Within ωB97M-V/SMD//B3LYP-D4, the intermediate in the aqueous cleavage of the Si-O bond of Si(C3H7)(OH)2-OSiH3 (a cluster model of a low-k film or a silane's monolayer) by HF2⁻ (3 further explicit waters, etchant at 1 mol/L, associative path; at this point: adduct) is found to have a Si-O Wiberg bond order (bond to the leaving group) of 0.69, an intrinsic atomic orbital charge on the central Si of 1.81 e, an intrinsic atomic orbital charge on the leaving O of -1.01 e and a Si-F Wiberg bond order (new bond) of 0.46.
Within BEEF-vdW on rescaled rev-vdW-DF2 geometries, Br in place of one Al atom in the top plane of the Al-terminated Al3Ta(110) surface (Br relaxes off the site) (remark: the same calculation in rev-vdW-DF2 missed its lab check on pure metals) is found to have a substitution energy (Br taken from gaseous HBr minus ½ H2, Al returned to solid Al) of -0.26 eV and a segregation energy (from the like site 5.3 Å deep, negative if this site is favored) of -4.32 eV.
Within r2SCAN, an O atom (bonded to 1 In, 1 Ga and 1 Zn; 2.68 Å from the defect) at an O vacancy holding one H (charge +1; as H on metal; the missing O was bonded to 2 Ga and 1 Zn; nearest metals Ga at 1.8 Å, Ga at 2.1 Å, Ga at 3.2 Å, Zn at 3.4 Å and Zn at 3.4 Å) in amorphous indium gallium zinc oxide with an atomic ratio of In:Ga:Zn = 1:1:2 (remark: not checked against measurements; a learned potential made the glass; includes a lasting rearrangement of the glass; without the cell's charged background, about 0.2 eV higher per unit of positive charge; with the core hole its sign may differ) is found to have an initial-state O 1s binding-energy shift (relative to its element's mean in the defect-free film) of 0.16 eV and an initial-state O 1s binding-energy shift (relative to the same atom without the defect) of 0.06 eV.
Within r²SCAN+rVV10, the reaction O-H* + PCl3 → O-PCl2* + HCl on amorphous Al2O3 with 7.2 OH per nm² (1.11 nm² cell) (remark: one patch of a glass that a learned potential made; other bonds change too; the slab has a lower form) is found to have a length of the new P-O bond in the product of 1.53 Å.
an antiparallel bilayer of SnSe2 on GaSe with its upper layer shifted 5/6 of the cell's long diagonal from AbbA AcB stacking (sites lettered from the bottom, anions in capitals, strained to a common lattice, AbbA BaC is at 1/3) was studied in r²SCAN+rVV10 (remark: not checked against measurements), where its energy relative to AbbA BaC stacking equals 44.26 meV per unit cell, its interlayer spacing between the facing atomic planes equals 3.619 Å and its electrostatic potential step (vacuum above minus below) equals -40.3 mV.
bare anatase TiO2(101) was studied in HSE06//r²SCAN+rVV10 (remark: a thin slab's edges, which may be those of its other face), where its valence band maximum relative to the vacuum level equals -8.46 eV and its conduction band minimum relative to the vacuum level equals -4.55 eV.
Within LAK on r²SCAN geometries, an O atom (bonded to 3 Ga at 1.79 to 2.00 Å) in amorphous In-Ga oxide (In:Ga = 1:2) (defect-free, quenched sample 2) (remark: such values missed their lab check; a learned potential made the glass) is found to have a quadrupole coupling C_Q of ¹⁷O of 4.06 MHz.
Within ωB97M-V//ωB97X-D3(BJ), the gas-phase ion-pair formation e⁻ + ZrCl4(NHMe2) → ZrCl4⁻ + HNMe2⁺ + e⁻ (remark: not checked against measurements) is found to have a thermochemical threshold energy at 0 K of 7.61 eV.
Within PBE0-D3(BJ)//ωB97X-D3(BJ), the gas-phase dissociative electron attachment e⁻ + Ta(NEt)I3 → Ta(NEt)I2⁻ + I (remark: not checked against measurements; a ground state's spin is unsure) is found to have a thermochemical threshold energy at 0 K of 1.96 eV.
gaseous CoClBr (name: bromochlorocobalt) was studied in r²SCAN-D4//ωB97X-D3(BJ) (remark: not checked against measurements), where its vertical ionization energy equals 9.77 eV, its adiabatic ionization energy equals 9.73 eV, its vertical electron affinity equals 2.55 eV, its adiabatic electron affinity equals 2.57 eV and its anion vertical detachment energy equals 2.73 eV.
Within PBEsol ΔSCF on HSE06 geometries, an O atom (bonded to 3 Al at 1.77 to 1.91 Å; 2.4 Å from the defect's centre; 2.8 Å into the amorphous Al2O3 from the interface at the Ga face (0001) of GaN) at an O vacancy (charge 0; 0.8 Å into the amorphous Al2O3 from the interface at the Ga face (0001) of GaN) in a stack of Al2O3 on (0001)-oriented GaN (remark: atoms' shifts narrowly missed their lab check; one small model of the interface; the glass has partly ordered) is found to have a core-level O 1s binding-energy shift (relative to the mean line inside the amorphous Al2O3 without the defect) of -0.70 eV, an initial-state part of the O 1s shift (relative to the mean line inside the amorphous Al2O3 without the defect) of -0.24 eV and a final-state (screening) part of the O 1s shift (relative to the mean line inside the amorphous Al2O3 without the defect) of -0.46 eV.
gaseous SbCl3(PH3)⁺ (doublet, in loosely held pieces, cation of: trichloro(phosphine)antimony) was studied in ωB97X-D3(BJ) (remark: DFT may falsely share the charge between the ion's pieces), where its shortest Sb-Cl distance equals 2.294 Å and its Sb-P distance equals 3.822 Å.
Within transition-state theory on optB88-vdW//r²SCAN+rVV10, acetylacetone (enol) adsorbed on amorphous WO3 surface bearing 4.1 OH groups per square nanometer, a model of the native oxide on W metal (1.46 nm² of surface per supercell) (remark: not checked against measurements; one patch of a glass that a learned potential made) is found to have a Arrhenius activation energy of molecular desorption (250 °C) of 1.04 eV, a log10 of the rate constant of molecular desorption in s⁻¹ (150 °C) of 6.3, a log10 of the rate constant of molecular desorption in s⁻¹ (250 °C) of 8.7, a log10 of the rate constant of molecular desorption in s⁻¹ (350 °C) of 10.3 and a log10 of the rate constant of molecular desorption in s⁻¹ (450 °C) of 11.4.
An In atom (bonded to 5 O; 2.63 Å from the defect) at an O vacancy holding one H (charge -1; as H on metal; the missing O was bonded to 4 In; nearest metals In at 2.2 Å, In at 2.4 Å, In at 2.5 Å, In at 2.6 Å and In at 2.6 Å) in amorphous In-Ga-Zn oxide (In:Ga:Zn = 10:1:1) was studied in r2SCAN (remark: such values missed their lab check, which had only other elements; a learned potential made the glass; it may ionize in a larger cell; metals trap two of the electrons, and in HSE06 such forms are almost never as stable as charge +1), where its quadrupole coupling C_Q of ¹¹⁵In equals -368 MHz and its field-gradient asymmetry η equals 0.54.
Within LC-ωPBE-D3(BJ)/SMD//B3LYP-D4, the aqueous cleavage of the In-O bond of In(OH)2(H2O)-OSn(OH)3 (a cluster model of an oxide of In, Ga, Zn or Sn, such as IGZO or ITO) by HCl (1 M pre-complexed etchant, +3 explicit H2O, new metal-ligand bond forms first) (remark: this method missed its lab check; the change with temperature is unreliable; the metal has fewer neighbors than in many solids, so may react far more easily than its film; the metal may hold too few waters; ωB97M-V's barriers on metals are below measured ones; forms with a further bridge, which can be much lower, were left out) is found to have a log10 of the Eyring rate per bond in s⁻¹ (80 °C, 1 mol/L of preassociated etchant) of 5.7.
Within PBEsol, Au2ScAl (Fm-3m) is found to have a lattice constant a of 6.509 Å. In experiments on it, a = 6.53 Å.
An In vacancy paired with a P vacancy in zinc blende InP (charge +1, spin 1/2, about Cs symmetry, nucleus: P with 3 In at 2.51 to 2.53 Å, 3.98 Å from the atom with the most spin, mean of 2 alike) was studied in r²SCAN on HSE06 geometries (remark: the isotropic part lacks core polarization), where its isotropic ³¹P hyperfine coupling a equals 80.6 MHz and its axial ³¹P hyperfine coupling b (A∥ = a + 2b) equals 9.75 MHz.
MoSe2 (2H polytype, P63/mmc) containing 3.2×10²⁰ As atoms per cm³ on 1% of its Se lattice sites (bulk layered host at its undoped r2SCAN+rVV10 lattice constants, regularly spaced neutral dopants, without spin-orbit effects) was studied in LAK on r²SCAN+rVV10 geometries (remark: not checked against measurements), where its energy of the conduction valley at 0.25 of the way from K to H relative to the band edge (undoped host) equals 0.172 eV, its change on doping in the energy of the conduction valley at 0.25 of the way from K to H relative to the band edge equals -0.002 eV, its depth of the valence valley at K below the valence band edge (undoped host) equals 0.315 eV and its change on doping in the depth of the valence valley at K below the valence band edge equals -0.015 eV.
Within RPBE//rev-vdW-DF2, the reaction CH3C(CH2)CHC(CH3)CH2O* → dmpd* + O* on Ru(0001) (dmpd: 2,4-dimethylpentadienyl) (remark: not checked against measurements) is found to have a reaction energy (each species adsorbed separately) of -1.07 eV.
A surface O atom (bonded to H and 2 Mo; donating an H bond to O; 0.5 Å above the adsorbate-free surface's top heavy atom) beside reacted HCOOH (split into CHO2 (on Mo) and H (on O)) on O(2×1)/Mo(110) with threefold-hollow adsorption at θ_O = 0.5 (surface concentration Γ = 0.89 nm⁻²) was studied in PBEsol ΔSCF on r²SCAN+rVV10 geometries (remark: other products may be lower), where its core-level O 1s binding energy (from the Fermi level, calibrated to one measured line) equals 531.30 eV.
Within RPBE, O at the coincidence interface of Rh(111) with TiN(001) (one solute atom per 1.00 nm², matched at 16:11 surface cells, rotated by 4.3°, TiN strained by 2.4% and -0.8%) (remark: not checked against measurements; an idealized interface, with no sites tried inside the TiN) is found to have a segregation energy from an interstitial site in bulk Rh (negative if bound) (most stable site) of -1.96 eV.
Within r²SCAN+rVV10, the reaction O-GaEt2* + NH3 → O-GaEt(NH2)* + C2H6 (co-reactant's ligand exchange; following O-H* + GaEt3 → O-GaEt2* + C2H6; the grafted Ga is bonded to one O and one OH of the surface) on hydroxylated (101) surface of α-cristobalite SiO2, 4.9 OH nm⁻², all single silanols (slab model with a 1.63 nm² lateral cell) is found to have a Ga-N distance at the transition state (a bond that the reaction forms) of 1.99 Å, a H-O distance at the transition state (a bond that the reaction forms) of 1.69 Å, a H-C distance at the transition state (a bond that the reaction forms) of 1.32 Å, a N-H distance at the transition state (a bond that the reaction breaks) of 1.05 Å, a O-H distance at the transition state (a bond that the reaction breaks) of 1.35 Å and a Ga-C distance at the transition state (a bond that the reaction breaks) of 2.19 Å.
P42/nmc ZrO2 containing 6.25 cation% Ga, 6.25 cation% Sc and compensating vacancies on 3.12% of O sites (0 GPa, Zr28Ga2Sc2O62 quasirandom supercell, single configuration) was studied in r²SCAN+rVV10, where its effective coordination number of O equals 3.4 and its mean bond length of O equals 2.140 Å.
Within r2SCAN, an O atom (bonded to 2 In and 1 Zn; 3.60 Å from the defect) at an O vacancy (charge +2; the missing O was bonded to 3 In and 1 Zn; nearest metals In at 2.1 Å, In at 2.2 Å, Zn at 2.3 Å, In at 2.7 Å and Zn at 3.2 Å) in a-In-Zn-O (cation ratio In:Zn = 2:1) (remark: such values missed their lab check; a learned potential made the glass; includes a lasting rearrangement of the glass; the sign means little, as η is near 1) is found to have a quadrupole coupling C_Q of ¹⁷O of 4.91 MHz and a field-gradient asymmetry η of 0.99.
the Σ29 (423)[11-2] symmetric tilt grain boundary in CsCl-type IrAl was studied in r2SCAN (remark: not checked against measurements), where its work of separation equals 3.37 J/m².
the gas-phase reaction Hf(CH3)2Cp2 + C6H5OH → Hf(OC6H5)(CH3)2Cp + CpH (second reactant: a molecular model of a phenolic hydroxyl; surface modeled: an oxidised carbon mask, or a resist) was studied in transition-state theory with Eckart tunneling on ωB97M-V//ωB97X-D3(BJ) (remark: not checked against measurements; part of the path wasn't followed, so the barrier may be higher), where its log10 of the reaction probability per collision (100 °C, high-pressure limit) equals -16.2, its log10 of the reaction probability per collision (200 °C, high-pressure limit) equals -14.3, its log10 of the reaction probability per collision (300 °C, high-pressure limit) equals -13.0 and its log10 of the reaction probability per collision (400 °C, high-pressure limit) equals -12.1.
Within rev-vdW-DF2, CH3CH(CH3)OH adsorbed on Rh(111) is found to have a shortest bond from adsorbate O to surface Rh of 2.24 Å, a C-C bond length within the adsorbate of 1.51 Å and a C-O bond length within the adsorbate of 1.47 Å.
O interstitial defect in amorphous InGaZnO4, cooling rate = 270 K/ps (charge 0, as a peroxide ion, with O bonded to Zn at 2.02 Å, Ga at 2.06 Å, and O bonded to Ga at 1.98 Å, Zn at 2.03 Å) was studied in r2SCAN (remark: a learned potential made the glass), where its O-O bond length equals 1.503 Å, its highest harmonic wavenumber of the defect's atoms, with the host held equals 829 cm-1 and its mean Bader charge of that O equals -0.72 e.
the reaction Ni(tmeda)Cl2(g) + 11/3 AlH3(N(CH3)3)(g) → NiAl3(s) + 2/3 AlCl3(g) + tmeda(g) + 11/3 N(CH3)3(g) + 11/2 H2(g) (tmeda: tetramethylethylenediamine) was studied in rev-vdW-DF2 (remark: this method missed its lab check, putting depositions too far uphill), where its electronic reaction energy equals -2.95 eV, its reaction free energy with each gas at 1 bar (200 °C) equals -7.00 eV, its reaction free energy with each gas at 1 bar (300 °C) equals -7.77 eV and its reaction free energy with each gas at 1 bar (400 °C) equals -8.55 eV.
Within LAK + Boltzmann transport with a constant mean free path, hexagonal Re2N (P6_3/mmc, #194) (r2SCAN-relaxed structure) (remark: the same calculation in r2SCAN missed its lab check) is found to have an ordinary weak-field Hall coefficient at 295 K (negative if electron-like) (field along a) of -1.87 ×10⁻¹⁰ m³/C, an ordinary weak-field Hall coefficient at 295 K (negative if electron-like) (field along c) of -2.17 ×10⁻¹⁰ m³/C and an ordinary weak-field Hall coefficient at 295 K (negative if electron-like) (averaged over directions) of -1.97 ×10⁻¹⁰ m³/C.
CH3CH2CH2CH3 adsorbed on W(110) was studied in detailed balance with unit sticking on optB88-vdW//rev-vdW-DF2 (remark: the same calculation in rev-vdW-DF2 missed its lab check on binding energies), where its log10 of the desorption rate constant in s⁻¹ (200 °C) equals 10.1, its log10 of the desorption rate constant in s⁻¹ (300 °C) equals 11.0 and its log10 of the desorption rate constant in s⁻¹ (400 °C) equals 11.7.
Within LDA, wurtzite GaN with Sr on 8.33% of the cation sites and Ti on 8.33% of the cation sites (stress-free, one quasi-random Ga40Sr4Ti4N48 cell, single domain) (remark: not checked against measurements) is found to have an elastic constant C11 of 294 GPa, an elastic constant C12 of 134 GPa, an elastic constant C13 of 109 GPa, an elastic constant C33 of 310 GPa and an elastic constant C44 of 76 GPa.